1. cubic PdTi (Pm-3m), in the CoTi lattice: PBE mean distance to the nearest neighbour 2.585 Å, mean distance from the Pd site to its 8 nearest neighbours 2.585 Å
2. Ta2SnS6 (C2/m): rev-vdW-DF2 formation energy -1.0 eV/atom
3. 4H-GeC (P63mc), -2% biaxial strain in the (0001) plane: PBEsol mean electron effective mass 0.35 m_e
4. Ba2ZrTiO6 (P4/mmm): PBE density 5.986 g/cm³, mean distance to the nearest neighbour 2.206 Å, lattice constant a 5.830 Å, lattice constant c 4.160 Å, mean distance from the Ba site to its first shell of neighbours 2.917 Å
5. hexagonal Ba2Ag2PBi (P-6m2), +1.5% equibiaxial strain in (11-20), other strain components zero: PBE calculated band gap 0.0 eV
6. GeAsSe, 2D sheet, strained +1% along both in-plane axes: LDA electron affinity 4.1 eV
7. CdCl2, sheet, +2% biaxial strain in its plane: r²SCAN ionization energy 8.4 eV
8. orthorhombic AgCuS (Cmcm), uniaxial strain ε = -1.2% along [100]: r²SCAN lattice constant a 3.890 Å, lattice constant b 6.813 Å, lattice constant c 8.297 Å, density 6.147 g/cm³, mean distance to the nearest neighbour 2.316 Å, shortest distance from Cu to its first shell of neighbours 2.254 Å; vs lab value: AgCuS (Cmcm): a = 4.06, b = 6.66, c = 7.99 Å (diffraction, on the paper's own axes); unstrained AgCuS (stromeyerite, Cmcm): density = 6.194 g/cm³ (X-ray density)
9. tetragonal YSc2InAs4 (I4/mmm): PET-MAD-S 1.6 (machine-learned potential) bulk modulus 76 GPa
10. orthorhombic Hf3N2O3 (Cmcm), under 8 GPa: rSCAN (remark: doubtful: the result may have an error that comes from the set-up or the analysis) mean electron effective mass 1.22 m_e
11. tetragonal Fe6CoPdNi2 (P4mm), +3% [100] uniaxial strain, lateral dimensions fixed: PBEsol (remark: doubtful) energy relative to the unstrained cell 7.609 meV/atom
12. Zr2SbSi3 (C2/m): WC density of states within about 0.4 eV of the Fermi level 0.433 states/eV per atom
13. rhombohedral Cs2Sc2SO3 (R-3m), in the Cs2Al2SO3 lattice: PW91 calculated smallest direct gap 4.008 eV
14. TiCl3, 2D sheet: PBE mean distance to the nearest neighbour 2.427 Å, height between the outermost atoms 2.811 Å, lattice constant a 6.097 Å, mean distance from the Ti site to its 6 nearest neighbours 2.427 Å
15. tetragonal TlLi3H8N4 (I-4): PBEsol density 2.915 g/cm³, mean distance to the nearest neighbour 1.337 Å, lattice constant a 5.019 Å, lattice constant c 13.09 Å, mean distance from the Tl site to its 14 nearest neighbours 2.930 Å
16. HgZnSe2 (P3m1), +0.8% biaxial strain in the (0001) plane: r²SCAN energy relative to the unstrained cell 0.908 meV/atom, mean in-plane stress, positive in tension 0.729 GPa